TaBiO2Se2, 2D slab
functional: LDA
remark: doubtful
work function: 5.83 eV

Cu2CdZrSe4 (I-42m)
functional: r²SCAN
remark: without LO-TO splitting
highest zone-center phonon frequency: 267 cm-1

intermetallic MgAl2 (No. 63)
functional: PBE+D3(BJ)
volume: 17.8 Å³/atom

orthorhombic InS, at 2 GPa
functional: PBE0@PBE
calculated smallest direct gap: 2.642 eV
experiment: InS (orthorhombic, Pnnm) at ambient pressure: smallest direct gap = 2.58 eV (single crystal, 10 K, optical absorption)

TaNbB2 (tantalum niobium boride) (No. 38), +1% uniaxial strain along [100]
functional: PET-MAD-S 1.6 (machine-learned potential)
energy relative to the unstrained cell: 1.531 meV/atom
uniaxial stress, positive in tension: 4.302 GPa

Sn3SSe2 (No. 164), on the lattice of Pb3SSe2
functional: MACE-MPA-0 (machine-learned potential)
elastic constant C44: 25.11 GPa
Poisson's ratio (Hill average): 0.256
longitudinal speed of sound in a polycrystal: 3.376 km/s
transverse speed of sound in a polycrystal: 1.933 km/s
elastic Debye temperature: 207.6 K

W3Mo4 (Fmmm), -0.8% biaxial strain in the (001) plane
functional: PBE
calculated band gap: 0.00 eV

intermetallic GdNi5 (No. 191), -3% uniaxial strain along [11-20]
functional: LDA+U
net magnetic moment: 1.00 μB/atom
experiment: unstrained GdNi5 (CaCu5 type, P6/mmm): saturation moment per atom = 1.02 μB (1.4 K)

W2S3Se (P3m1)
functional: PBE
remark: doubtful: it includes the strain energy of another functional's geometry
formation energy: -0.78 eV/atom

SrCaH4 (strontium calcium hydride) (No. 36), at 2 GPa
functional: PBE
density: 2.665 g/cm³
mean distance to the nearest neighbour: 2.222 Å
mean distance from the Ca site to its 6 nearest neighbours: 2.261 Å

Sc2InN3 (Immm), -2.4% biaxial strain in the (001) plane
functional: LDA
calculated smallest direct gap: 1.352 eV

Cr3Se4 (chromium selenide) (No. 12), on the lattice of Cr3Te4
functional: PBEsol
density of states within about 0.2 eV of the Fermi level: 0.356 states/eV per atom
spin polarisation near the Fermi level: 100 %
largest spin moment on one atom: 3.663 μB

BiCl3 (bismuth chloride), 2D slab, on the lattice of YCl3
functional: HSEsol
calculated smallest direct gap: 4.440 eV

ReTaS2Te2 (No. 156)
functional: LDA
density of states within about 0.2 eV of the Fermi level: 0.815 states/eV per atom

wurtzite AlN (P63mc), at 3 GPa
functional: r²SCAN
volume: 10.3 Å³/atom
experiment: AlN (P63mc) at ambient pressure: volume = 10.43 Å³/atom (diffraction)

rhombohedral LaAlO3 (R-3c), -0.8% biaxial strain in the (0001) plane
functional: optB88-vdW
remark: doubtful
hole mass (harmonic mean over directions): 1.624 m_e

In2ClBr, 2D slab, +2% biaxial strain in its plane
functional: HSE06@PBE
remark: doubtful
ionization energy: 5.52 eV

HfO2 (P42/nmc), -2.4% uniaxial strain along [001]
functional: PBEsol
lattice constant a: 3.575 Å
lattice constant c: 5.021 Å
density: 10.89 g/cm³
mean distance to the nearest neighbour: 2.078 Å
shortest distance from Hf to its first shell of neighbours: 2.078 Å
longest distance from Hf to its first shell of neighbours: 2.078 Å
experiment: unstrained HfO2 (tetragonal, P42/nmc): density = 10 g/cm³ (high-temperature form)

MgCdZnO3 (magnesium cadmium zinc oxide) (No. 156)
functional: PBEsol
lattice constant a: 3.340 Å
lattice constant c: 16.45 Å
density: 5.226 g/cm³
mean distance to the nearest neighbour: 1.999 Å

K2PtC2 (P-3m1), +4.5% biaxial strain in the (11-20) plane
functional: r²SCAN
energy relative to the unstrained cell: 49.16 meV/atom
mean in-plane stress, positive in tension: 6.762 GPa

AlIn3P2As2 (No. 8), +3% biaxial strain in the (100) plane
functional: LDA
energy relative to the unstrained cell: 18.96 meV/atom
mean in-plane stress, positive in tension: 3.909 GPa

HfTiRu2O8 (hafnium titanium ruthenium oxide) (No. 10), +2.4% uniaxial strain along [100], other dimensions held
functional: r²SCAN
energy relative to the unstrained cell: 5.219 meV/atom
uniaxial stress, positive in tension: 6.727 GPa

Al2Ga2GeO8 (No. 12), -2.4% uniaxial strain along [001]
functional: PBE
longest distance from O to its first shell of neighbours: 1.956 Å
mean transverse strain: 0.706 %

KPd2O3 (R-3m), -0.5% biaxial strain in the (0001) plane
functional: PBE
strain normal to the (0001) plane: 0.327 %

MoRu9 (P-6m2)
functional: rev-vdW-DF2
density of states within about 0.2 eV of the Fermi level: 0.869 states/eV per atom

CuPt-ordered Ga2AsSb (R3m)
functional: PBEsol
remark: doubtful
density of states within about 0.2 eV of the Fermi level: 0.019 states/eV per atom

GaCN2 (No. 194)
functional: PBEsol
density of states within about 0.2 eV of the Fermi level: 0.155 states/eV per atom

Au2FeSiS4, 2D slab
functional: r²SCAN
largest spin moment on one atom: 3.288 μB

Cu2FCl (No. 123)
functional: MS2
remark: doubtful: it includes the strain energy of another functional's geometry
formation energy: -0.34 eV/atom

CdHg2Zn2Te5 (cadmium mercury zinc telluride) (No. 44)
functional: PBEsol
formation energy: -0.28 eV/atom

B1 LiBr
functional: PBE
formation energy: -1.73 eV/atom
experiment: formation enthalpy = -348.9 kJ/mol (298 K)

hexagonal Gd2O3 (P-3m1), +2.4% uniaxial strain along [0001]
functional: PBEsol+U
net magnetic moment: 2.80 μB/atom